Calculations on Y2SiMoO8 [I-4] with DD-RSH-CAM yield a calculated min. direct gap of 5.272 eV.
Calculations on NbPtSe4 [P2/m] with vdW-DF-cx yield a lowest optical-branch frequency at the BZ center (negative for an imaginary mode) of -128.0 cm⁻¹.
Calculations on Zn3Cu2Mg [Cmmm] with DFT (r2SCAN) yield a mean density of states in a window of roughly ±0.4 eV centred on E_F of 0.274 states/eV per atom and a maximum phonon frequency at Γ (simulation cell) of 307.3 cm⁻¹.
With hybrid DFT (HSE06), we obtain for AlGaIn2Sb2P2 [P1] a calculated energy band gap of 1.32 eV.
With DFT (PBEsol), we obtain for WMoN4 [Pmm2] a maximum phonon frequency at Γ (simulation cell) of 1096 cm⁻¹ and an E_mix (ref. MoN2 and WN2, both P-6m2) of -1.468 meV atom⁻¹.
With DFT (r2SCAN), we obtain for Li2PtH6 [Fm-3m] (+3.6% biaxial strain in the (001) plane) a mass density of 4.536 g/cm3, a nearest-neighbor distance averaged over all atoms of 1.800 Å, a min. Li–1NN distance of 2.387 Å, a longest Li bond length in the first coordination shell of 2.451 Å and a strain along the (001) plane normal of -2.059 %.
With DFT (r2SCAN), we obtain for MoW [Fd-3m] a ħω_p (directional average) of 7.483 eV and a ρ_0λ averaged over transport directions of 8.332 10⁻¹⁶ Ω m².
With DFT (PBEsol), we obtain for MgZn3Se3Te [Amm2] (+1.5% biaxial strain in the (001) plane) (remark: without LO-TO splitting) a highest Γ-point phonon frequency of 275 cm⁻¹.
With HSE06+D3, we obtain for BrCl [Cmcm] (+1% biaxial strain in the (100) plane) a longest Cl bond length in the first coordination shell of 2.374 Å.
Calculations on Hf3TiSe5Te3 [P3m1] with rVV10 yield a volume of 27.0 Å^3/atom.
With DFT (r2SCAN), we obtain for CuPt2Rh [Pmmm] a bulk modulus of 245 GPa.
Calculations on YAlO3 [Pnma] (-1.2% uniaxial strain along [100]) with HSE06+BSE yield a ground-state direct-exciton binding energy of 0.640 eV and an index of refraction at 589 nm (excitons included) of 2.036. Measurements on unstrained YAlO3 (Pnma) find a refractive index of 1.95 (298 K, Ce-activated).
With MACE-MPA-0 (machine-learned potential), we obtain for Fe2RuOsSr2Si4 [C222] (remark: not the ground state) a Voigt–Reuss–Hill shear modulus of 56.64 GPa, a VRH Young's modulus of 135.6 GPa, a Voigt-Reuss-Hill Poisson ratio ν_VRH of 0.197, a longitudinal sound speed in the polycrystalline material of 4.849 km/s, a polycrystalline shear wave velocity of 2.978 km/s and a Debye temperature (elastic) of 373.7 K.
With rVV10, we obtain for Ti2Ge [I4/mmm] a heat of formation of -0.40 eV/atom.
Calculations on KF2 [R-3m] with DFT (PBEsol) yield a lowest optical-branch frequency at the BZ center (negative for an imaginary mode) of 57.77 cm⁻¹ and a relative permittivity ε_r (electronic contribution, averaged over directions) of 2.560.
With DFT (r2SCAN), we obtain for SnNi [P6_3/mmc] (-0.75% uniaxial strain along [0001]) a volume of 17.0 Å^3/atom. In experiments on unstrained SnNi (P63/mmc), the volume is 18.18 Å³/atom (diffraction).
With AM05, we obtain for TiRh3 [Pm-3m] a heat of formation of -0.63 eV/atom.
Calculations on SrRbSbCl6 [P312] (on the lattice of RbCaSbCl6) with DFT (r2SCAN) yield a calculated energy band gap of 3.83 eV.
With HISS, we obtain for cubic Hf3N4 a calculated min. direct gap of 2.444 eV. In the lab, it shows a band gap of 1.8 eV (cubic Th3P4 type, nearly direct; spectroscopy combined with theory, soft X-ray spectroscopy).
With DFT (PBEsol), we obtain for SnNbHfC [P-3m1] a bulk modulus of 163 GPa.
Calculations on InAuZr [P6_3mc] with optB88-vdW yield a calculated energy band gap of 0.00 eV.
Calculations on TiNBr [R-3m] (-2% uniaxial strain along [11-20]) with optB88-vdW yield a lowest optical-branch frequency at the BZ center (negative for an imaginary mode) of 79.99 cm⁻¹.
With DFT (PBEsol), we obtain for AlAgTe2 [P4_2/m] a bulk modulus of 10 GPa.
Calculations on ZnCa3 [Pm-3m] with hybrid DFT (HSE06) yield a lowest optical-branch frequency at the BZ center (negative for an imaginary mode) of 56.26 cm⁻¹.
Calculations on LuNaSb2O6 [R3] with DFT (r2SCAN) (remark: doubtful: two programs disagree under PBEsol) yield a total (electronic + ionic) dielectric constant of 13.2.
With DFT (r2SCAN), we obtain for HgP2 [Pna21] a heat of formation of 0.00 eV/atom.
Calculations on AlFeGe [P4/nmm] with DFT (LDA) yield a bulk modulus of 149 GPa.
Calculations on TaHfSi2CGe3 [Cm] with MACE-MPA-0 (machine-learned potential) yield a volume of 18.1 Å^3/atom.
With MACE-MPA-0 (machine-learned potential), we obtain for InTe [Fm-3m] (+2.4% biaxial strain in the (111) plane) a volume of 31.8 Å^3/atom. In experiments on unstrained InTe (Fm-3m), the volume is 29.22 Å³/atom (diffraction).
Calculations on GaAuZr [F-43m] with SCAN+rVV10 yield a heat of formation of -0.86 eV/atom.
Calculations on SnNiPd2 [Fm-3m] with DFT (r2SCAN) yield a volume of 15.1 Å^3/atom.
With PET-MAD-S 1.6 (machine-learned potential), we obtain for TaRb3Te2Po2 [Fmm2] a volume of 44.1 Å^3/atom.